| compound | space group | system | experiment | functional | remark | result |
|---|---|---|---|---|---|---|
| tetragonal Nb3Mo2Rh | P4/mmm, No. 123 | - | - | PET-MAD-S 1.6 (machine-learned potential) | - | volume 17 Å³ per atom |
| orthorhombic RbNa2H3 | Immm, No. 71 | - | - | rSCAN | - | energy of formation -0.2 eV per atom |
| tetragonal ScCuOS | P4/nmm, No. 129 | - | - | DFT-r2SCAN | - | lattice constant a 3.633 Å; lattice constant c 8.261 Å; density 4.770 g/cm³; mean distance to the nearest neighbour 2.237 Å |
| L12 TiRh3 | - | -3% axial strain in the [111] direction | - | BEEF-vdW | without LO-TO splitting | top optical phonon 239 cm⁻¹ |
| rhombohedral Na4SrAs2 | R-3m, No. 166 | - | - | DFT-r2SCAN | - | energy of formation -0.7 eV per atom |
| Ba2PSbO6 | Fm-3m | - | - | DFT-HSE06 | - | theoretical band gap 2.7 eV |
| trigonal Sn2PtS3Te3 | P3m1, No. 156 | - | - | rVV10 | - | energy of formation -0.3 eV per atom |
| trigonal MgTiTeO6 | P312, No. 149 | - | - | DFT-HSE06 | doubtful | hole mass (harmonic mean over directions) 2.468 m_e |
| BiSBr | P21/m | - | BiSBr (Pnma): volume = 26.00 Å³/atom (diffraction) | SCAN+rVV10 | - | volume 30 Å³ per atom |
| cubic LaYHgZn | F-43m, No. 216 | - | - | DFT-HSE06 | - | bulk modulus 58 GPa |
| monoclinic Zn2Ge2P3Sb | C2, No. 5 | - | - | DFT-HSE06 | - | volume 22 Å³ per atom |
| Mo4Ag | I4/m | - | - | DFT-r2SCAN | - | resistivity from phonons at 300 K (in the basal plane) 55.85 μΩ cm; resistivity from phonons at 300 K (along c) 42.05 μΩ cm; electron-phonon coupling constant λ 1.060; electrons' mean free path at 300 K 2.492 nm |